orthorhombic GaS (Pnnm, no. 58), uniaxial strain ∥ [100]: +2% | r²SCAN+D4 | calculated E_gap 2.22 eV [measured: unstrained GaS (phase not stated): band gap = 2.5 eV (indirect, bulk)]
hexagonal Sc3CoAl3Sn2 (P-62m, no. 189) | HSE12s | calculated E_gap 0.00 eV
monoclinic Lu3Pd6Ag2Au (C2/m, no. 12) | HSE12s | calculated E_gap 0.00 eV
orthorhombic InAl2NAs2 (Immm, no. 71) | HSE06 | calculated E_gap 0.00 eV
NaHS (C2) | PBEsol+SOC | calculated E_gap 3.01 eV
tetragonal GaAlNAs (P-4m2, no. 115) | HSE06 | calculated E_gap 0.00 eV
ZrTi2S3Se3 (P3m1), on the lattice of ZrSn2S3Se3 | PBEsol+DMFT | calculated E_gap 0.25 eV
InGa3N4 (R3m) | HISS | calculated E_gap 2.48 eV [measured: In0.25Ga0.75N (alloy, wurtzite, P63mc): band gap = 2.71 eV (film, spectroscopic ellipsometry)]
Cs2KMoBr3F3 (Fmm2) | HSE06 | calculated E_gap 3.08 eV
rhombohedral ordered Ge0.75Si0.25 (R3m, no. 160), +2% (0001) biaxial strain | HSE12 | calculated E_gap 0.87 eV
anatase TiO2 (I41/amd, no. 141) | RS-DDH | calculated E_gap 3.53 eV [measured: band gap = 3.2 eV (anatase)]
Zn4Se3Te (Pmm2) | WC | calculated E_gap 0.82 eV